DFT results

orthorhombic YMoO3 in #62, gap: HSE06, wavelength: 589, thickness: 500 by r2SCAN+U with independent particles and HSE06's gap, at 589 nm → sub-direct-gap refractive index n(589 nm) 2.35, birefringence at 589 nm (if below the direct band gap) 0.105
Fe6Ga2Al in C2/m by r2SCAN meta-GGA → largest site-resolved magnetic moment 2.70 μB, saturation magnetisation μ_0M_s 1.57 T, magnitude of the spin polarisation of the Fermi-level density of states 12 %, E(lowest non-FM order) − E(FM) 66 meV per magnetic atom
cubic HgFe2O4 in #227, (100) facet by r2SCAN meta-GGA (remark: may be polar) → surface energy γ 0.86 J m-2
PbTi2O6 in C2/m, (001) surface by r2SCAN meta-GGA → surface energy γ 1.03 J m-2
LiTiVO4 in P4322 by r2SCAN+U → bulk elastic modulus 130 GPa
orthorhombic Sr2Fe2O5 in #69 by r2SCAN+U → total magnetic moment per atom 0.00 μ_B/atom
orthorhombic ZrFeAl in #38 by r2SCAN meta-GGA → calculated energy band gap 0.00 eV
orthorhombic Sc3CS2 in #71 by derived from VASP (r2SCAN) and from the RPA on formation and cohesion (on r2SCAN's orbitals) → unsigned error in the DFT E_form relative to RPA 0.03 eV atom⁻¹
rhombohedral CdInAsS in #160 by r2SCAN meta-GGA → bulk elastic modulus 58 GPa
monoclinic C6H3O4N2Cl in #14 by HSE06 hybrid DFT → calculated energy band gap 3.45 eV
monoclinic Sr2(O2)F2 in #12 by r2SCAN+rVV10 → G-modulus 34 GPa, tensile modulus 90 GPa
monoclinic Sr2MnSn2O8 in #12 by r2SCAN+U → total magnetic moment per atom 0.00 μ_B/atom
tetragonal ZnInGaS4 in #82 by r2SCAN meta-GGA → total magnetic moment per atom 0.00 μ_B/atom
phenakite-type Li2MoO4 by r2SCAN+U → formation energy -2.24 eV atom⁻¹ [observed: formation enthalpy = -1520 kJ/mol (298.15 K, National Bureau of Standards evaluation of thermochemical measurements)]
tetragonal In2SnS in #122 by HSE06 hybrid DFT → calculated energy band gap 0.18 eV
triclinic Al11O15N in #1 by G0W0 with the Bethe-Salpeter equation (from r2SCAN) → calculated G0W0+BSE optical gap 6.89 eV, calculated excitonic binding energy entering the optical bandgap 0.54 eV
V2OsC in P63/mmc, (10-12) surface by r2SCAN meta-GGA → surface energy γ 2.95 J m-2
RbSrBr3 in Cmcm by r2SCAN meta-GGA → bulk elastic modulus 17 GPa
tetragonal Rb2K5O2Br3 in #139 by r2SCAN meta-GGA → calculated energy band gap 1.34 eV
famatinite Cu3SbS4 in I-42m by r2SCAN meta-GGA → atomic volume 19.4 Å³/atom [observed: volume = 19.55 Å³/atom (diffraction)]
orthorhombic AgGa3As2Se2 in #42 by HSE06 hybrid DFT → calculated direct band gap 0.73 eV
hexagonal La2PtSi3 in #191 by r2SCAN meta-GGA → formation energy -1.10 eV atom⁻¹
pavonite (AgBi3S5) by HSE06 hybrid DFT → HSE06 Young's modulus 31 GPa, G-modulus 11 GPa, bulk modulus of elasticity 38 GPa, modulus of rigidity for the most compliant shear plane and direction 1.5 GPa, fraction of the volume contraction along the least compressible direction 12.0 %
hexagonal Zr5Sn3 in #193, (11-22) facet by r2SCAN meta-GGA → work function φ 3.82 eV
orthorhombic KBi2CuS4 in #36 by r2SCAN meta-GGA → bulk elastic modulus 30 GPa
tetragonal Ag5Zn4Al in #123 by r2SCAN meta-GGA → mass density 8.80 g/cm3, formation energy ΔE_cp relative to the most competing phases 28 meV/atom, crystal binding energy relative to isolated atoms 2.40 eV atom⁻¹, electronic density of states at the Fermi level N(E_F) 0.23 per eV per atom
monoclinic SrBi2O4 in #12 by r2SCAN meta-GGA → total magnetic moment per atom 0.00 μ_B/atom
tetragonal PbZr2O2 in #139 by HSE06 hybrid DFT → atomic volume 16.1 Å³/atom
orthorhombic VMnB3 in #63 by r2SCAN meta-GGA → mass density 5.72 g/cm3, formation energy ΔE_cp relative to the most competing phases -2 meV/atom, crystal binding energy relative to isolated atoms 5.95 eV atom⁻¹, electronic density of states at the Fermi level N(E_F) 0.33 per eV per atom
ThCr2Si2-type SrCo2Si2 by the RPA on a reaction (on r2SCAN's orbitals) → energy released on reaction with solid S (RPA) 4.62 eV per S atom
CuPt-ordered GaAlAs2 in R3m by HSE06 hybrid DFT → B (HSE06) 74.2 GPa, G_HSE06 46 GPa, HSE06 Young's modulus 114 GPa
ReCoBe in Imma, (121) surface by r2SCAN meta-GGA → surface energy γ 3.20 J m-2